First-principles data

Formula & Space group & Case & Method & Remark & Result & expt. \\
\hline
(11$\bar{2}$0) Al$_2$O$_3$ surface & R3m & 6.1 Å film & HSE06@PBE & - & calculated smallest valence-to-conduction band gap at the same k-point 5.666 eV & bulk Al2O3 (α, R-3c): band gap = 8.8 eV (direct) \\
SnSiGeC$_3$ & Cm & - & GGA-PBEsol & - & V/N 12.7 A^3/atom & - \\
(100) t-HfO$_2$ surface & - & 9.0 Å film & HSEsol & - & calculated band gap 4.51 eV & bulk HfO2 (phase not stated): band gap = 5.8 eV (approximate value) \\
Na3Li3Cl4I2 & P2/m & (110) surface, 3.5 Å film & GGA-PBE & doubtful: it includes the strain energy of another functional's geometry & specific surface energy 0.32 J/m² & - \\
Hf$_2$ZrS$_4$Se$_2$ & C2/m & - & rev-vdW-DF2 & - & calculated smallest valence-to-conduction band gap at the same k-point 0.799 eV & - \\
Al$_3$As$_2$Sb & P3m1 & neutral Al self-interstitial, 24-atom cell, from the pure elements & GGA-PBEsol & - & defect formation enthalpy ΔH$_f$ 2.31 eV & - \\
NaLi$_3$PbO$_4$ & P$\bar{1}$ & - & GGA-PBEsol & - & bulk modulus B 72 GPa & - \\
Li2MgSnGe2 & R3m & (11-20) surface, 4.5 Å film & GGA-PBE & - & average nearest-neighbor distance 2.682 Å; vertical distance between the film's topmost and bottommost nuclei 2.790 Å; minimum distance between any two atoms 2.624 Å & - \\
ordered In$_{0.5}$Ga$_{0.5}$S & P$\bar{3}$m1 & 2D form, 4 layers & PBE+D3(BJ) & - & conduction band minimum below the vacuum level 4.47 eV & - \\
TaW & P2/m & - & GGA-PBE & - & V/N 17.1 A^3/atom & - \\
WS$_2$ & P6$_3$/mmc & 2D form, 5 layers & HSE06@PBE & - & IP 5.24 eV & WS2 (R3m): ionisation energy = 5.74 eV (film, 1 layer) \\
rhombohedral Bi$_2$Te$_3$ & R$\bar{3}$m & 2D form, 1 layer & LDA & - & calculated band gap 0.88 eV & Bi2Te3 (rhombohedral tetradymite, R-3m): band gap = 0.14 eV (film, 10 layers, 300 K, ARPES) \\
ordered Hf$_{0.25}$Ti$_{1.75}$N & Amm2 & neutral missing N atom (site 1 of 3), 24-atom cell & GGA-PBEsol & - & DOS within ~0.4 eV of E$_F$ 0.624 states/eV per atom & - \\
Ga3BAs4 & P-43m & neutral H interstitial, 32-atom cell, from the pure elements & vdW-DF-cx & doubtful: it includes the strain energy of another functional's geometry & defect formation enthalpy ΔH$_f$ 0.87 eV & - \\
Na$_{14}$Mn$_2$O$_9$ & P$\bar{3}$ & - & AM05+U & - & maximum local spin moment 4.501 Bohr magnetons & - \\
Ba6N2AsP & Fm-3m & - & PET-OMAD-S+D3(BJ) (machine-learned potential) & - & E$_f$ -0.76 eV/atom & - \\
ordered InTe$_{0.5}$S$_{0.5}$ & P3m1 & - & PBE+D3(BJ) & - & E$_f$ -0.39 eV/atom & - \\
(100) RuB$_2$ surface & Pmmn & 8.5 Å film & GGA-PBEsol & - & average nearest-neighbor distance 1.882 Å; vertical distance between the film's topmost and bottommost nuclei 6.972 Å; minimum distance between any two atoms 1.704 Å & - \\
(11$\bar{2}$0) ScInAlN$_3$ surface & P3m1 & 7.8 Å film & GGA-PBEsol & - & specific surface energy 2.28 J/m² & - \\
(11$\bar{2}$0) In$_2$GaAs$_2$Sb surface & P3m1 & 4.3 Å film & GGA-PBEsol & - & average nearest-neighbor distance 2.544 Å; vertical distance between the film's topmost and bottommost nuclei 3.163 Å; minimum distance between any two atoms 2.406 Å & - \\
L12 Mg$_3$Sn & - & - & GGA-PBEsol & - & E$_f$ -0.17 eV/atom & - \\
InSe & - & Ge-on-In substitution in a sheet, 1 in 24 & HSE06+D3(BJ) & - & maximum local spin moment 0.108 Bohr magnetons & - \\
diamond-cubic Ge & Fd-3m & (001) surface, 4.3 Å film, hydrogen-capped & GGA-PBE & - & surface formation energy with respect to the bulk and H$_2$ molecules 0.595 J/m² & - \\
Ti$_2$SnS$_3$Se$_3$ & - & 2D form & GGA-PBEsol & doubtful: the cell and its end members may not have kept one structure & alloy formation energy referenced to the corresponding TiSSe and SnSSe sheets 66.95 meV per atom & - \\